formula, space group, system, expt., method, remark, result
Zr3HfC2Ge2, Cmm2, -, -, SevenNet-0 (machine-learned potential), doubtful: it relaxed to a cell whose proportions differ from the given one's by over 8%, lowest optical phonon at the zone centre (negative if imaginary) -38.68 cm⁻¹
2H-SiC, P63mc, -, -, PBE, -, lowest optical phonon at the zone centre (negative if imaginary) 257.1 cm⁻¹
beta1-Ni3Si, -, -, -, r2SCAN, -, lowest optical phonon at the zone centre (negative if imaginary) 211.2 cm⁻¹
PtZrGe, F-43m, -, -, PBE, -, lowest optical phonon at the zone centre (negative if imaginary) 174.5 cm⁻¹
Ta2ZnSn, Pmmm, "+1.6% biaxial strain in the (001) plane, other dimensions held", -, PET-OMAD-S (machine-learned potential), -, lowest optical phonon at the zone centre (negative if imaginary) -36.50 cm⁻¹
ordered In0.5Ga0.5Se, -, 2D sheet, -, PET-OMat-S (machine-learned potential), -, lowest optical phonon at the zone centre (negative if imaginary) 39.95 cm⁻¹
Co2PtPd3Ni6, Pmm2, -, -, MACE-MPA-0 (machine-learned potential), -, lowest optical phonon at the zone centre (negative if imaginary) 77.51 cm⁻¹
ordered Ta0.8Nb0.2P, P-6m2, -, -, PET-MAD-S 1.6 (machine-learned potential), -, lowest optical phonon at the zone centre (negative if imaginary) 75.27 cm⁻¹
Zn2Hg2CdTe5, Imm2, +0.75% uniaxial strain along [100], -, PET-OMAD-S+D3(BJ) (machine-learned potential), -, lowest optical phonon at the zone centre (negative if imaginary) 10.74 cm⁻¹
In5P2As3, Imm2, -, -, GFN1-xTB (tight binding), -, lowest optical phonon at the zone centre (negative if imaginary) 21.71 cm⁻¹
Mg6SeTe5, Cmmm, +2.4% biaxial strain in the (001) plane, -, PBEsol, -, lowest optical phonon at the zone centre (negative if imaginary) -78.80 cm⁻¹
ordered W0.5Mo0.5S2, P-6m2, +1% uniaxial strain along [11-20], -, PET-OMAD-S+D3(BJ) (machine-learned potential), -, lowest optical phonon at the zone centre (negative if imaginary) 36.22 cm⁻¹
wurtzite InAs, P63mc, -, -, GFN1-xTB (tight binding), -, lowest optical phonon at the zone centre (negative if imaginary) 15.19 cm⁻¹
WC-type MoP, -, +1.2% biaxial strain in the (0001) plane, -, PET-OMat-S (machine-learned potential), -, lowest optical phonon at the zone centre (negative if imaginary) 358.7 cm⁻¹
S, P3121, -, -, PBE, -, lowest optical phonon at the zone centre (negative if imaginary) 47.86 cm⁻¹
VRb3Se4, I-42m, -, -, PET-OMat-S (machine-learned potential), -, lowest optical phonon at the zone centre (negative if imaginary) -26.47 cm⁻¹
ordered HgSe0.8Te0.2, I-4m2, -, -, PET-MAD-S 1.6 (machine-learned potential), -, lowest optical phonon at the zone centre (negative if imaginary) 21.66 cm⁻¹
B4SbAs2P, P-42m, -, -, GFN1-xTB (tight binding), -, lowest optical phonon at the zone centre (negative if imaginary) 137.6 cm⁻¹
Cd2AsBr, P3m1, -, -, optB88-vdW, -, lowest optical phonon at the zone centre (negative if imaginary) 28.57 cm⁻¹
Mg2GeO4, P-3m1, -0.5% biaxial strain in the (0001) plane, "unstrained Mg2GeO4 (Fd-3m): refractive index = 1.769 (powder, at 589 nm, grain immersion in white light)", PBE, -, lowest optical phonon at the zone centre (negative if imaginary) 120.2 cm⁻¹; mean electronic relative permittivity 3.150; long-wavelength refractive index (mean over directions) 1.775; birefringence (extraordinary less ordinary index) 0.074
Ge5Si, P-3m1, -1% biaxial strain in the (0001) plane, -, LDA, "doubtful: differences from other cells or methods may come from unequal k-meshes, smearings or other settings", lowest optical phonon at the zone centre (negative if imaginary) 42.85 cm⁻¹
LuRbSe2, R-3m, -, -, SevenNet-0+D3(BJ) (machine-learned potential), -, lowest optical phonon at the zone centre (negative if imaginary) 65.68 cm⁻¹
B20 RuSi, -, +2% biaxial strain in the (001) plane, -, PBEsol, -, lowest optical phonon at the zone centre (negative if imaginary) 158.0 cm⁻¹
Hg3STe2, P3m1, -, -, PET-OMat-S (machine-learned potential), -, lowest optical phonon at the zone centre (negative if imaginary) 18.55 cm⁻¹